First-principles data

With HSE12, we obtain for CdV2Te4 (cadmium vanadium telluride) [C2/m] a magnetic moment per atom of 0.6 μB per atom.
Calculations on chalcopyrite ZnSnAs2 [I-42d] with PET-OMat-S+D3(BJ) (machine-learned potential) yield a cell volume per atom of 25 Å^3/atom. In experiments on it, the volume is 25.04 Å³/atom (diffraction).
Calculations on ZrNi4Ga [F-43m] with PET-OMat-S (machine-learned potential) yield a lowest q = 0 optical phonon frequency ν_opt (minus sign if imaginary) of 21.55 cm-1.
With LDA, we obtain for CaPb2BrCl5 [Cm] (remark: doubtful: it includes the strain energy of another functional's geometry) an alloy formation enthalpy from the C2/m parent compounds CaPb2Br6 and CaPb2Cl6 of 2.166 meV/atom.
With PBEsol, we obtain for Ta3CN2 [Amm2] a formation energy from the elements of -1.0 eV atom⁻¹.
Calculations on SrRhGe3 (strontium rhodium germanide) [I4mm] with AM05 yield an electronic DOS in a window of about ±0.2 eV centered on the Fermi energy of 0.347 states/eV per atom.
Calculations on ZrGaSe (zirconium gallium selenide) [P4/nmm] with PBEsol yield a formation energy from the elements of -1.0 eV atom⁻¹.
Calculations on Ga2Se2Te [R3m] with rVV10 yield a cell volume per atom of 25 Å^3/atom. In the lab, Ga2Se2Te (I41md) shows a volume of 28.26 Å³/atom (diffraction).
With PBEsol, we obtain for NaAg2GaCl6 [R3] a bulk modulus B_0 of 34 GPa.
Calculations on cubic Zr2C [Fd-3m] with r2SCAN+SOC yield an electronic DOS in a window of about ±0.4 eV centered on the Fermi energy of 0.397 states/eV per atom.
With r2SCAN, we obtain for ScGaAl2N4 (scandium gallium aluminum nitride) [P4mm] an orientationally averaged effective hole mass (harmonic average) of 0.352 m_0.
With r2SCAN, we obtain for Mg2ZrTiO6 (magnesium zirconium titanium oxide) [C2/m] a cell volume per atom of 11 Å^3/atom.
With r2SCAN+rVV10, we obtain for cubic antiperovskite Sr3PbO (-1% biaxial strain in the (110) plane) a cell volume per atom of 27 Å^3/atom. As measured, unstrained Sr3PbO (Pm-3m) has a volume of 27.32 Å³/atom (diffraction).
With PBEsol, we obtain for InBPAs [Pmm2] a cell volume per atom of 19 Å^3/atom.
With LDA, we obtain for AgSn2 [I4/mcm] a cell volume per atom of 22 Å^3/atom.
With SCAN, we obtain for SnSiO4 [P2221] a calculated lowest direct band-gap energy E_dir of 3.563 eV.
With HSE06, we obtain for Ni2B (nickel boride) [I4/mcm] (+2.4% uniaxial strain along [001], other dimensions held) a lowest q = 0 optical phonon frequency ν_opt (minus sign if imaginary) of 100.6 cm-1.
With PBEsol+SOC, we obtain for Nb4S3Se5 [P3m1] an electronic DOS in a window of about ±0.4 eV centered on the Fermi energy of 0.729 states/eV per atom.
With HSE06, we obtain for intermetallic PdAuIn [Imma] (on the lattice of NiAuIn) (remark: without LO-TO splitting) a highest-frequency Γ mode without LO–TO splitting of 286 cm-1.
Calculations on AuSn2Sb (gold tin antimonide) [R-3m] with PET-OMat-S (machine-learned potential) yield a lowest q = 0 optical phonon frequency ν_opt (minus sign if imaginary) of 76.64 cm-1.
Calculations on rutile SnO2 [P42/mnm] (+3.6% biaxial strain in the (110) plane) with HSE06 yield a calculated band gap E_g of 2.1 eV. In experiments on unstrained SnO2 (rutile, P42/mnm), the band gap is 3.5 eV.
Calculations on Mo4SnGeC2 [P-6m2] with LDA yield an electronic DOS in a window of about ±0.2 eV centered on the Fermi energy of 0.573 states/eV per atom.
Calculations on Li6SbO5I [F-43m] with WC yield a calculated band gap E_g of 2.0 eV.
With PBEsol, we obtain for MgZn4HgO6 (magnesium zinc mercury oxide) [C2] a largest normal-mode wavenumber at the simulation cell's Brillouin-zone center of 517.6 cm-1.